| crystal | space group | system | functional | remark | result | expt. |
|---|---|---|---|---|---|---|
| niobium tungsten sulfide (NbWS4) | - | atomically thin sheet | MACE-MPA-0 (machine-learned potential) | - | lowest optical phonon at the zone centre (negative if imaginary) 103.9 cm⁻¹ | - |
| Zr3CN2 | P-3m1 | (0001) plane strained biaxially by -1% | DFT-PBEsol | - | lattice constant a 3.222 Å; lattice constant c 8.001 Å; density 7.242 g/cm³; mean distance to the nearest neighbour 2.275 Å; shortest distance from Zr to its first shell of neighbours 2.266 Å; longest distance from Zr to its first shell of neighbours 2.317 Å | - |
| cubic perovskite cesium lead trifluoride | - | - | DFT-PBE | - | volume 23.6 Å³/atom | volume 22.12 Å³/atom (diffraction) |
| BiSbSe3 | - | atomically thin sheet | DFT-PBEsol | without LO-TO splitting | highest zone-center phonon 201 cm-1 | - |
| spinel cadmium chromium sulfide | - | ISPIN = 1 | DFT (LDA) | - | energy relative to the ferromagnetic start 789.9 meV per Cr atom | - |
| rock-salt cesium chloride | Fm-3m | - | DFT-PBEsol | without LO-TO splitting | highest zone-center phonon 99 cm-1 | CsCl (Pm-3m): highest zone-centre phonon 101 cm⁻¹ (film, far-infrared transmission) |
| In2VPO8 | Amm2 | (001) plane strained biaxially by +2.4% | DFT-r2SCAN | - | theoretical smallest direct gap 3.478 eV | - |
| zinc-blende Sn0.5Ge0.5 | - | at 3 gigapascals | PET-OMat-S (machine-learned potential) | - | volume 28.3 Å³/atom | - |